{"compound": "K₂MgH₄", "space_group": "I4/mmm", "method": "BEEF-vdW", "volume per atom [Å³/atom]": 16.3, "experiment": "volume 15.82 Å³/atom (diffraction)"}
{"compound": "Fe₂Co", "space_group": "I4/mmm", "method": "r2SCAN", "volume per atom [Å³/atom]": 11.5}
{"compound": "Sn2HfZrS6", "space_group": "Pmc21", "method": "PBEsol", "volume per atom [Å³/atom]": 22.9}
{"compound": "YIr₃", "space_group": "C2/m", "method": "r²SCAN+rVV10", "volume per atom [Å³/atom]": 17.4}
{"compound": "FePd₄", "space_group": "I4/m", "method": "MACE-MPA-0 (machine-learned potential)", "volume per atom [Å³/atom]": 14.9}
{"compound": "Hf₄Zr₈Ag₃Au", "space_group": "I4/mmm", "method": "SevenNet-l3i5 (machine-learned potential)", "volume per atom [Å³/atom]": 21.6}
{"compound": "ZrAuCu", "space_group": "I4mm", "method": "MACE-MPA-0 (machine-learned potential)", "volume per atom [Å³/atom]": 17.5}
{"compound": "Mg₄AlGa₃Te₄Se₆", "space_group": "Cm", "method": "BEEF-vdW", "volume per atom [Å³/atom]": 27.5}